- O4PtSe (Cmcm, #63): DFT-LDA mean atomic volume 11.3 Å³ per atom
- niobium(II) oxide (P4/nmm, #129): r2SCAN meta-GGA mean atomic volume 11.6 Å³ per atom; vs measured: NbO (Pm-3m): volume 12.44 Å³/atom (diffraction)